Crystal & Symmetry & Case & Theory & Calculated energy band gap [eV] & measured \\
\hline
(11-20)-oriented InAuSeTe surface & No. 160 & d_slab = 6.8 Å & rev-vdW-DF2 & 0.2 & - \\
BiSbS3 & No. 8 & two-dimensional crystal, 2-layer & LAK & 1.4 & - \\
GaAl3Ag4Se4Te4 & No. 5 & - & DFT (LDA) & 0.6 & - \\
(10-10)-oriented alpha-NaS surface & - & d_slab = 11.1 Å & DFT-HSE06 & 1.5 & - \\
(11-20)-oriented ordered Ga0.5Al0.5N surface & No. 156 & d_slab = 9.4 Å & DFT (LDA) & 2.3 & - \\
(001)-oriented AlSc2N3 surface & No. 12 & d_slab = 17.7 Å & DFT-r2SCAN & 1.0 & - \\
HfTiO4 & P2/c & (001) surface, 10.2 Å film & DFT-PBE & 2.2 & HfTiO4 (orthorhombic, Pbcn): optical gap 3.42 eV (film, as deposited, indirect allowed transition, XPS Hf:Ti 0.48:0.52, optical absorption) \\
ordered InSe0.5S0.5 & No. 160 & two-dimensional crystal, 1L nanosheet & r2SCAN+D3(BJ) & 2.1 & - \\
CsPbBr3 & Pnma & (010) surface, 4.5 Å film & HSE06@PBE & 4.1 & - \\
beta-Si3N4 & - & - & PBE0@PBE & 6.5 & Si3N4 (amorphous): band gap 5.0 eV (298 K) \\
NbScLi4N4 & No. 10 & - & DFT-HSE06 & 1.8 & - \\
(110)-oriented InAu2Sc surface & No. 225 & d_slab = 7.1 Å & DFT-r2SCAN & 0.0 & - \\
CdZnS2 & R3m & (11-20) surface, 8.0 Å film & DFT (LDA) & 1.8 & - \\
WZrSi & No. 46 & - & WC & 0.0 & - \\
GaAlAsSb & Cm & (010) surface, 10.5 Å film & HSE06@PBE & 1.3 & - \\
CsLaSi4 & C2221 & (110) surface, 6.7 Å film & RPBE+D3+SOC & 0.0 & - \\
NiGe & - & slab model of the (001) surface, slab thickness of about 12 Å & DFT-PBE & 0.0 & - \\
α-quartz GeO2 & No. 154 & - & HSE06@PBE & 5.4 & band gap 6.6 eV (hexagonal, quartz type) \\
Pt4O4SeS3 & P3m1 & - & HSE06@PBE & 1.1 & - \\
AlSb & - & - & DFT-PBE & 1.2 & band gap 1.58 eV (sphalerite, 300 K, indirect) \\
SnHfSi2O8 & No. 119 & - & HSE06@PBE & 4.4 & - \\
thenardite (Na2SO4) & No. 70 & (010) surface, d_slab = 7.3 Å & HSE03 & 5.6 & - \\
PdPt5Ge3 & Amm2 & (010) surface, 11.8 Å film & DFT-PBEsol & 0.0 & - \\
BN & P-6m2 & sheet, 3 layers & DFT (LDA) & 4.2 & BN (P-6m2): optical gap 5.83 eV (film, 1 layer, UV-vis absorption) \\